{"compound": "tetragonal CHN", "space_group": "I4mm, #107", "method": "r2SCAN+D3(BJ)", "remark": "doubtful", "a [Å]": 4.245}
{"compound": "monoclinic IrCo2PdGa4", "space_group": "C2, #5", "method": "HSE06", "calculated energy band gap [eV]": 0.00}
{"compound": "CuTa2W5", "space_group": "Pm", "method": "HSE06", "V/N [A^3/atom]": 15.9}
{"compound": "rhombohedral CsBrI6", "space_group": "R-3m, #166", "method": "HLE16", "remark": "doubtful", "imaginary refractive index (589 nm)": 0.606}
{"compound": "trigonal Ca3Au2Zn2Sb4", "space_group": "P-3m1, #164", "system": "-2.4% biaxial strain in the (0001) plane", "method": "PET-MAD-S 1.6 (machine-learned potential)", "V/N [A^3/atom]": 25.1}
{"compound": "monoclinic ordered In0.75Ga0.25P0.75As0.25", "space_group": "Cm, #8", "method": "HSE06", "calculated energy band gap [eV]": 1.13}
{"compound": "BeHgZn3S5", "space_group": "Imm2", "method": "r²SCAN", "me* [m₀]": 0.24}
{"compound": "Ag7Al", "space_group": "Fm-3m", "method": "r²SCAN", "V/N [A^3/atom]": 17.0}
{"compound": "trigonal In7Sn2", "space_group": "P-31m, #162", "method": "MACE-MPA-0 (machine-learned potential)", "V/N [A^3/atom]": 27.4}
{"compound": "tetragonal K5AuO2Se", "space_group": "P4/mmm, #123", "method": "r²SCAN", "shear modulus (VRH average) [GPa]": 12.81, "Young's modulus (Voigt–Reuss–Hill average) [GPa]": 33.23, "second-order elastic constant C11 [GPa]": 51.00, "second-order elastic constant C12 [GPa]": 8.04, "second-order elastic constant C13 [GPa]": 15.18}
{"compound": "rhombohedral In7PAs4Sb2", "space_group": "R3m, #160", "method": "r²SCAN", "bulk elastic modulus [GPa]": 53}
{"compound": "monoclinic AgCdAlTe3", "space_group": "Cm, #8", "system": "+1.6% biaxial strain in the (001) plane", "method": "DD-PBE0", "calculated energy band gap [eV]": 0.99}
{"compound": "trigonal ordered Ta0.5Nb0.5WSe3Te", "space_group": "P3m1, #156", "method": "MS-PBEl", "remark": "doubtful: it includes the strain energy of another functional's geometry", "enthalpy of formation [eV per atom]": -0.34}
{"compound": "tetragonal V3B2", "space_group": "P4/mbm, #127", "system": "+0.8% biaxial strain in the (001) plane", "method": "vdW-DF3-opt2", "mean density of states in a window of roughly ±0.2 eV centred on EF [states/eV per atom]": 0.386, "strain energy Es [meV atom⁻¹]": 2.224, "average in-plane stress (tensile positive) [GPa]": 4.424}
{"compound": "orthorhombic Y2Cu2Al", "space_group": "Cmmm, #65", "method": "SevenNet-0 (machine-learned potential)", "lowest zone-center optical phonon frequency (negative if imaginary) [cm-1]": 85.91}
{"compound": "orthorhombic FePt5", "space_group": "Cmmm, #65", "method": "r2SCAN+rVV10", "magnetic moment per atom [Bohr magnetons per atom]": 0.86}
{"compound": "RbKSrCr2O8", "space_group": "R3m", "system": "+1.5% biaxial strain in the (0001) plane", "method": "SevenNet-0 (machine-learned potential)", "strain energy Es [meV atom⁻¹]": 1.325, "average in-plane stress (tensile positive) [GPa]": 0.848}
{"compound": "tetragonal Lu2Ni8ZnAu", "space_group": "P-4m2, #115", "system": "on the lattice of Sc2Ni8ZnAu", "method": "N12", "calculated energy band gap [eV]": 0.00}
{"compound": "CaCu5-type LaNi5", "space_group": "P6/mmm, #191", "method": "r²SCAN", "V/N [A^3/atom]": 14.0, "experiment": "volume 14.46 Å³/atom (diffraction)"}
{"compound": "orthorhombic Ca3ScNSb2", "space_group": "Immm, #71", "system": "+1% uniaxial strain along [010], other dimensions held", "method": "r²SCAN", "remark": "doubtful: the gap is so narrow that the bands may be crossed or inverted", "calculated energy band gap [eV]": 0.13}
{"compound": "Ba4Ge3O10", "space_group": "I4/mmm", "method": "HSE06", "calculated minimum direct band gap [eV]": 2.199}
{"compound": "monoclinic Ti2CN", "space_group": "C2/m, #12", "system": "+3% uniaxial strain along [100]", "method": "OFR2", "mean density of states in a window of roughly ±0.2 eV centred on EF [states/eV per atom]": 0.335}
{"compound": "cubic Ti4Co3IrBi4", "space_group": "P-43m, #215", "method": "HSE06", "density [g/cm³]": 10.60, "mean distance to the closest neighbouring atom [Å]": 2.590, "a [Å]": 6.025, "average Bi-site bond length (10 nearest neighbors) [Å]": 2.852}
{"compound": "tetragonal ordered Cd0.6Zn0.4Te", "space_group": "I-4m2, #119", "method": "PET-OMAD-S (machine-learned potential)", "V/N [A^3/atom]": 31.7}
{"compound": "C12H24N2S2", "space_group": "P-1", "method": "TASK", "me* [m₀]": 3.75}
{"compound": "orthorhombic BeSiN2", "space_group": "Pna21", "method": "HSE06+BSE", "RI at 589 nm (incl. excitons)": 2.146}
{"compound": "hexagonal ordered Ba0.5Sr0.5PtSi", "space_group": "P-6m2, #187", "method": "PET-OMAD-S (machine-learned potential)", "enthalpy of formation [eV per atom]": -0.90}
{"compound": "In2STe2", "space_group": "Imm2", "method": "PET-OMAD-S (machine-learned potential)", "V/N [A^3/atom]": 31.7}
{"compound": "monoclinic Rh3AgCu4", "space_group": "Cm, #8", "method": "PBEsol", "enthalpy of formation [eV per atom]": 0.14}
{"compound": "tetragonal TiNi2Pt", "space_group": "P4/mmm, #123", "system": "+3% biaxial strain in the (001) plane", "method": "LDA", "calculated energy band gap [eV]": 0.00}
{"compound": "trigonal Sn2TiS3Te3", "space_group": "P3m1, #156", "method": "LDA", "calculated energy band gap [eV]": 0.00}
{"compound": "hexagonal IrGa", "space_group": "P63/mmc, #194", "method": "HSE06", "enthalpy of formation [eV per atom]": -0.29, "experiment": "IrGa (Pm-3m): formation enthalpy -86.6 kJ/mol (298 K, direct synthesis calorimetry)"}